* O2PbSn [R3m, rhombohedral], -1.5% biaxial strain in the (0001) plane: PBE lattice constant a 3.741 Å, lattice constant c 18.55 Å, density 7.933 g/cm³, mean distance to the nearest neighbour 2.226 Å, shortest distance from Pb to its first shell of neighbours 2.416 Å, longest distance from Pb to its first shell of neighbours 2.416 Å
* Bi2MnTe4 [R-3m, rhombohedral]: PBE+D3(BJ) (remark: not the ground state) largest spin moment on one atom 4.250 μB [measured: ordered moment 4.04 μB (for Mn, 10 K, neutron powder diffraction)]